Computed values

formula & space group & system & method & remark & V/N [Å³/atom] & expt. \\
\hline
Sr$_2$ZrNbO$_6$ & No. 123 & - & r²SCAN+rVV10 & - & 14 & - \\
YAl$_2$Si$_2$ & No. 164 & - & PET-OMat-S (machine-learned potential) & - & 20 & volume 20.06 Å³/atom (diffraction) \\
Mg$_2$PCl & No. 160 & - & DFT-LDA & doubtful: it relaxed to a cell whose proportions differ from the given one's by over 8% & 24 & - \\
cubic CsO$_4$Cl & No. 216 & ε$_{biax}$ = +1.6% in the (001) plane & DFT (PBE) & - & 23 & unstrained CsO4Cl (F-43m): volume 21.01 Å³/atom (diffraction) \\